Benchmark for NaAsS2 (P21/c)

### Density
| source | value | notes |
|---|---|---|
| r²SCAN+rVV10 | 2.96 g/cm³ | calculated |
| derived from the RPA on the volume (on PBEsol's orbitals) | 2.92 g/cm³ | calculated |
| r²SCANh | 2.85 g/cm³ | calculated |
| GGA-PBE | 2.72 g/cm³ | calculated |
| r2SCAN meta-GGA | 2.84 g/cm³ | calculated |
| expt. | 2.86 g/cm³ | monoclinic, directly measured density |

### Band gap
| source | value | notes |
|---|---|---|
| TASK, on the r²SCAN structure | 1.98 eV | calculated |
| DFT-LDA | 1.13 eV | calculated |
| DD-RSH-CAM with spin-orbit coupling, on the r²SCAN structure | 2.55 eV | calculated |
| r2SCAN meta-GGA | 1.55 eV | calculated |
| mBJ, on the r²SCAN structure | 1.85 eV | calculated |
| GGA-PBE | 1.33 eV | calculated |
| r²SCAN+D3 | 1.54 eV | calculated |
| PBE0, on the r²SCAN structure | 2.70 eV | calculated |
| GGA-PBEsol | 1.27 eV | calculated |
| DD-r²SCANH with spin-orbit coupling, on the r²SCAN structure | 2.49 eV | calculated |
| vdW-DF-cx | 1.31 eV | calculated |
| PBE0 | 2.69 eV | calculated |
| HSE06 hybrid DFT | 2.02 eV | calculated |
| r²SCAN+D4 | 1.56 eV | calculated |
| expt. | 2.23 eV | - |

### Volume
| source | value | notes |
|---|---|---|
| GGA-PBEsol | 22.64 Å³/atom | calculated |
| revPBE+D3 | 21.2 Å³/atom | calculated |
| vdW-DF-cx | 22.84 Å³/atom | calculated |
| BEEF-vdW | 24.88 Å³/atom | calculated |
| HSE06+D3 | 21.31 Å³/atom | calculated |
| AM05 | 24.13 Å³/atom | calculated |
| GGA-PBE | 24.74 Å³/atom | calculated |
| DFT-LDA | 21.11 Å³/atom | calculated |
| PBE0 | 24.22 Å³/atom | calculated |
| r²SCANh | 23.6 Å³/atom | calculated |
| HSE06 hybrid DFT | 24.19 Å³/atom | calculated |
| SCAN | 23.22 Å³/atom | calculated |
| optB88-vdW | 23.25 Å³/atom | calculated |
| r²SCAN+rVV10 | 22.71 Å³/atom | calculated |
| expt. | 23.00 Å³/atom | diffraction |